Compound, Space group, Method, Spin magnetic moment of Mn [Bohr magnetons], experimental value
tetragonal BaMn₂As₂, No. 139, r2SCANh, 4.16, "ordered moment 3.88 μB (tetragonal ThCr2Si2-type, for Mn, 10 K, neutron powder diffraction)"
trigonal Mn₄Nb₂O₉, No. 165, r2SCAN+rVV10, 4.08, "ordered moment 5 μB (ordered corundum, for Mn)"